With DSH, we obtain for MgVO3 (Cmcm) (-2% biaxial strain in the (010) plane) a net magnetic moment of 0.20 μB per atom.
Calculations on CrFe2Ni9 (No. 123) with r2SCAN yield a net magnetic moment of 1.24 μB per atom.
With WC, we obtain for YLuCr2O8 (I-4m2) (spins ferromagnetic) a net magnetic moment of 0.17 μB per atom.
Calculations on CoRhCl6 (No. 148) with HSE06 yield a net magnetic moment of 0.50 μB per atom.
Calculations on Fe7Sn (No. 139) (-1% uniaxial strain along [001]) with PBEsol yield a net magnetic moment of 1.96 μB per atom.
With HSE06, we obtain for copper(II) metavanadate (No. 2) (+2% uniaxial strain along [001], other dimensions held) a net magnetic moment of 0.11 μB per atom.
Calculations on CrWPt6 (No. 187) with r2SCAN-L yield a net magnetic moment of 0.39 μB per atom.
Calculations on FePtPdNi5 (No. 123) with rSCAN yield a net magnetic moment of 0.88 μB per atom.
Calculations on Co5Si3 (No. 65) (on the lattice of Co5Ge3) with v2-sregTM yield a net magnetic moment of 0.14 μB per atom.
Calculations on CrB-type manganese monoboride (+1% biaxial strain in the (001) plane) with HSE06 yield a net magnetic moment of 1.28 μB per atom. Experiment gives unstrained MnB (Cmcm) a saturation moment per atom of 0.77 μB (10 K, vibrating-sample magnetometry).
Calculations on CsUAgSe3 (No. 63) with AM05 yield a net magnetic moment of 0.33 μB per atom.
Calculations on CrHfF6 (No. 139) (spins alternating (101) planes) with SCAN+rVV10 yield a net magnetic moment of 0.00 μB per atom.
Calculations on CuAs2PtO6 (No. 146) with r2SCAN yield a net magnetic moment of 0.10 μB per atom.
Calculations on 1T-vanadium(IV) selenide (at 1.5 GPa) with rVV10 yield a net magnetic moment of 0.24 μB per atom.
Calculations on Co3Pt2Pd2Ni (P-4m2) with v2-sregTM yield a net magnetic moment of 1.03 μB per atom.
Calculations on TaCo2 (No. 227) (-3% uniaxial strain along [111]) with HSE06 yield a net magnetic moment of 1.41 μB per atom.
Calculations on MnFe14Al (No. 65) (+1% uniaxial strain along [001]) with r2SCAN yield a net magnetic moment of 2.28 μB per atom.
With PBEsol, we obtain for YMn3Ga9 (No. 12) (+1.5% uniaxial strain along [001]) a net magnetic moment of 0.35 μB per atom.
With HSE06+D3(BJ), we obtain for TiVPtS6 (No. 8) (-1% biaxial strain in the (010) plane) a net magnetic moment of 0.11 μB per atom.
Calculations on Pt2FeNi2Si2 (No. 12) (spins up-up-down) with HISS (remark: doubtful: the cells may be in different spin or electronic states, so their differences needn't come from the stated change) yield a net magnetic moment of 0.19 μB per atom.
Calculations on V3SnO8 (No. 3) with r2SCAN yield a net magnetic moment of 0.25 μB per atom.
With PBEsol, we obtain for AlCo3 (No. 221) (remark: doubtful) a net magnetic moment of 0.97 μB per atom.
Calculations on Cu2NiSiSe4 (No. 31) with HSE06 yield a net magnetic moment of 0.25 μB per atom.
With PBEsol+SOC, we obtain for Fe2PtNi9 (No. 123) a net magnetic moment of 0.95 μB per atom.
With DD-RSH-CAM, we obtain for Ba2MnB2O6 (C2/m) (spins alternating (110) planes) a net magnetic moment of 0.00 μB per atom.
With rev-vdW-DF2, we obtain for VSeS (No. 6) (spins ferromagnetic) a net magnetic moment of 0.11 μB per atom.
With r2SCAN, we obtain for FeO (P63/mmc) (spins up-up-down) a net magnetic moment of 0.65 μB per atom.
Calculations on iron monoselenide (No. 194) with HSEsol yield a net magnetic moment of 1.75 μB per atom.
With LDA, we obtain for TiMnCo4 (No. 216) a net magnetic moment of 1.30 μB per atom.
With rVV10, we obtain for USnS (No. 129) a net magnetic moment of 0.81 μB per atom.
Calculations on NbNi4 (No. 166) with PBEsol+SOC yield a net magnetic moment of 0.36 μB per atom.
Calculations on FePd4Pt4 (No. 12) with PBEsol yield a net magnetic moment of 0.53 μB per atom.